First-principles data

The (111) facet of Cu3Au-type Pt3Cd (t_film = 4.6 Å) was studied in PBEsol, where its calculated band gap equals 0.0 eV. As measured, Al0.5In0.5N (alloy, wurtzite, P63mc) has an optical gap of 2.56 eV (film, sputtered on sapphire, degenerate n-type 10^20-10^21 cm-3, Burstein-Moss shifted). InAlN2 in R-3m was studied in PBEsol, where its calculated band gap equals 1.9 eV. When bulk HfSe2 (P-3m1) is measured, the band gap is 1.1 eV. Within LDA, a freestanding sheet of 1T-hafnium diselenide (4 layers thick) is found to have a calculated band gap of 0.5 eV. Within HSE06, Pb6S5Se in C2/m is found to have a calculated band gap of 1.0 eV.